Task: estimate the r²SCAN result for MnRh (Pm-3m) (+2.4% biaxial strain in the (110) plane).
Answer: lowest optical phonon at the zone centre (negative if imaginary) 203.6 cm⁻¹

Task: estimate the PET-OMat-S+D3(BJ) (machine-learned potential) result for S (Cmcm) (remark: without LO-TO splitting).
Answer: highest zone-center phonon 730 cm⁻¹
As measured, S (orthorhombic S8, Fddd) has a highest zone-centre phonon of 470 cm⁻¹ (powder, Raman).